DFT results

At the DFT-PBEsol level, a (001)-oriented PdPtSe4 surface (P21/c) (film thickness 11.8 Å) shows a calculated band gap of 0.2 eV.
At the HSE06@PBE level, a (001)-oriented rock salt MgSe surface (Fm-3m) (film thickness 13.6 Å) shows a calculated band gap of 2.7 eV. Measurements on bulk MgSe (zinc blende, F-43m) find a band gap of 4.05 eV (300 K).
At the PBE0@PBE level, a (100)-oriented tetragonal ZrO2 surface (film thickness 3.6 Å) shows a calculated band gap of 6.2 eV. In experiments on bulk ZrO2 (tetragonal, P42/nmc), the band gap is 5.8 eV.
At the HSE06@PBE level, the (11-20) surface of InAl2P3 (P3m1) (5.9 Å film) shows a calculated band gap of 1.3 eV.
At the HSEsol level, a (11-20)-oriented BiTlSeTe surface (R3m) (film thickness 4.3 Å) shows a calculated band gap of 1.8 eV.
According to PBE+rVV10L, alpha-PbO2-type SnO2 has a calculated band gap of 0.9 eV. In experiments on SnO2 (Pbcn), the band gap is 3.74 eV (film, optical transmission).
At the DFT-PBEsol level, the (11-20) surface of Sn2GeSi (R3m) (8.6 Å film, hydrogen-capped) shows a calculated band gap of 0.9 eV.
At the r²SCAN0 level, GeSiN2O (Cc) shows a calculated band gap of 6.5 eV.
According to DFT (r2SCAN), ordered Hf0.75Zr0.25N (Cm) has a calculated band gap of 0.0 eV.
According to DFT (LDA), a (111)-oriented Al3Cu surface (Pm-3m) (film thickness 6.7 Å) has a calculated band gap of 0.0 eV.
According to DFT-PBEsol, the (001) surface of MgCuAl2 (Cmcm) (10.7 Å film) has a calculated band gap of 0.0 eV.
At the PBE0@PBE level, beta-TaNO (P21/c) shows a calculated band gap of 4.0 eV. Measurements on it find a band gap of 2.25 eV (powder, optical).